DFT results

r²SCAN+rVV10 gives Ba2BiRhN2 (P4/mmm) a formation energy of -0.59 eV/atom.
r²SCAN+rVV10 gives trigonal Li2PdI6 (No. 162) a formation energy of -0.56 eV/atom.
r²SCAN+rVV10 predicts that rutile GeO2 has a formation energy of -1.90 eV/atom. In experiments on it, the formation enthalpy is -580.1 kJ/mol (298.15 K).
DFT-r2SCAN predicts that tetragonal USbSe (No. 129) has a formation energy of -1.22 eV/atom.
DFT-r2SCAN gives double perovskite Sr2YOsO6 a formation energy of -2.75 eV/atom.
DFT-PBE predicts that orthorhombic Th2PaIr3Pd2 (No. 63) has a formation energy of -0.91 eV/atom.
DFT-r2SCAN gives hexagonal Mo5Re2C5 (No. 187) a formation energy of -0.06 eV/atom.
DFT-r2SCAN predicts that orthorhombic TiCrB4 (No. 51) has a formation energy of -0.72 eV/atom.
PBE+U predicts that monoclinic Cd2Mn3O8 (No. 12) has a formation energy of -1.66 eV/atom.
r²SCAN+rVV10 gives TlAlSi2S6 (P1) a formation energy of -0.90 eV/atom.
DFT-r2SCAN gives Li3AgF6 (R-3) a formation energy of -2.34 eV/atom.
r²SCAN+U gives triclinic LiV4O8 (No. 1) a formation energy of -2.41 eV/atom.
DFT (LDA) predicts that monoclinic ZrNI (No. 11) has a formation energy of -1.59 eV/atom.
r²SCAN+D4 predicts that rhombohedral LiCuGe3Te4 (No. 160) has a formation energy of -0.17 eV/atom.
DFT-r2SCAN predicts that orthorhombic Na2Mo6O17 (No. 71) has a formation energy of -2.11 eV/atom.
DFT-r2SCAN predicts that monoclinic Ni3B2 (No. 15) has a formation energy of -0.24 eV/atom.